Computed values

## AuIn2 (space group P63/mmc, No. 194)
PET-OMAD-S (machine-learned potential) results
volume per atom: 22.5 Å³ per atom
measured: AuIn2 (Fm-3m): volume = 22.91 Å³/atom (diffraction)

## Ag6InSn (space group Cmmm, No. 65), 1/1 superlattice
r²SCAN results
volume per atom: 18.6 Å³ per atom

## Ti2ZnCdMg4 (space group P4/mmm), 2 + 2 superlattice
GGA-PBEsol results
volume per atom: 18.4 Å³ per atom

## FeIr4ZnGa2 (space group P4/mmm, No. 123)
DFT-LDA results
volume per atom: 13.1 Å³ per atom

## TaPtSe4 (space group P-3m1, No. 164), 1/1 superlattice
DFT-LDA results
volume per atom: 20.7 Å³ per atom

## LaScAl4 (space group Pmma, No. 51), 2/2 superlattice
SevenNet-0 (machine-learned potential) results
volume per atom: 20.4 Å³ per atom

## CrCu3 (space group Pm-3m)
PET-OMat-S (machine-learned potential) results
remark: not the ground state
volume per atom: 12.7 Å³ per atom

## SrSnN2 (space group I-42d, No. 122)
r²SCAN results
volume per atom: 17.1 Å³ per atom

## Ti2PdIrSiGe (space group P21), 2 + 2 superlattice
SevenNet-l3i5 (machine-learned potential) results
volume per atom: 15.3 Å³ per atom

## CrMoP2 (space group P-3m1, No. 164), 3/3 superlattice
MACE-MPA-0 (machine-learned potential) results
volume per atom: 13.4 Å³ per atom

## MgMnSe2 (space group P4/mmm, No. 123), 1/1 superlattice
rSCAN results
remark: not the ground state
volume per atom: 20.3 Å³ per atom

## Ti2TaVN2 (space group P4mm)
PET-OMat-S (machine-learned potential) results
volume per atom: 12.1 Å³ per atom

## SnPbO2 (space group Pma2, No. 28), 1/1 superlattice
r2SCAN+rVV10 results
volume per atom: 18.3 Å³ per atom

## C15 ZrMn2
GGA-PBEsol results
volume per atom: 13.8 Å³ per atom

## FeNi4Pt (space group Amm2, No. 38)
GGA-PBEsol results
volume per atom: 11.4 Å³ per atom

## HfTiZr2S2Se6 (space group Pm, No. 6), 1/1 superlattice
SevenNet-0+D3(BJ) (machine-learned potential) results
volume per atom: 22.7 Å³ per atom

## RuSiTe4 (space group P21/c, No. 14), 1/1 superlattice
GGA-PBEsol results
volume per atom: 24.0 Å³ per atom

## Rb2MnBr4 (space group I4/mmm)
GGA-PBEsol results
remark: not the ground state
volume per atom: 33.4 Å³ per atom

## Cu4Ge2Se3S3 (space group Pmm2), 1 + 1 superlattice
PET-OMAD-S (machine-learned potential) results
volume per atom: 19.5 Å³ per atom

## Mg2YAg (space group F-43m, No. 216)
PET-OMAD-S (machine-learned potential) results
volume per atom: 21.7 Å³ per atom

## CuHg2GaSe2S2 (space group Cm, No. 8), 2/2 superlattice
r²SCAN results
volume per atom: 23.8 Å³ per atom

## Ni2PdPtSi2 (space group P21/m, No. 11), 2/2 superlattice
PET-OMat-S (machine-learned potential) results
volume per atom: 12.9 Å³ per atom

## LaAg2In2 (space group I4/mmm, No. 139)
GGA-PBEsol results
volume per atom: 23.9 Å³ per atom

## α-CuInSe2
r²SCAN results
volume per atom: 24.6 Å³ per atom
measured: volume = 24.29 Å³/atom (diffraction)

## rock-salt PbS
PET-MAD-S 1.6 (machine-learned potential) results
volume per atom: 26.8 Å³ per atom
measured: volume = 25.98 Å³/atom (200 K, diffraction)

## Rh2BiSbS2 (space group P21, No. 4), 4/4 superlattice
r²SCAN results
volume per atom: 19.2 Å³ per atom

## M-type LuTaO4 (space group C2/c, No. 15)
SevenNet-l3i5+D3(BJ) (machine-learned potential) results
volume per atom: 11.8 Å³ per atom
measured: LuTaO4 (P2/c): volume = 11.92 Å³/atom (diffraction)

## rock-salt YN (space group Fm-3m, No. 225)
HSE results
volume per atom: 14.5 Å³ per atom
measured: volume = 14.50 Å³/atom (diffraction)

## Cs2BiSbTe4 (space group Pm, No. 6), 1/1 superlattice
PET-OMat-S (machine-learned potential) results
volume per atom: 41.4 Å³ per atom

## MnCoN2 (space group P-4m2, No. 115), 1/1 superlattice
GGA-PBEsol results
volume per atom: 9.3 Å³ per atom

## ZnSe
DFT-LDA results
volume per atom: 21.5 Å³ per atom
measured: volume = 22.76 Å³/atom (diffraction)

## Au2In3 (space group P-3m1, No. 164)
r²SCAN results
volume per atom: 23.3 Å³ per atom